{"compound": "Mn₃Ga", "space_group": "No. 223", "expt.": "Mn3Ga (I4/mmm): ordered moment 2 μB (powder, for Mn, neutron diffraction)", "method": "PBEsol", "density of states within about 0.2 eV of the Fermi level [states/eV per atom]": 1.427, "spin polarisation near the Fermi level [%]": 31.77, "largest spin moment on one atom [μB]": 0.292}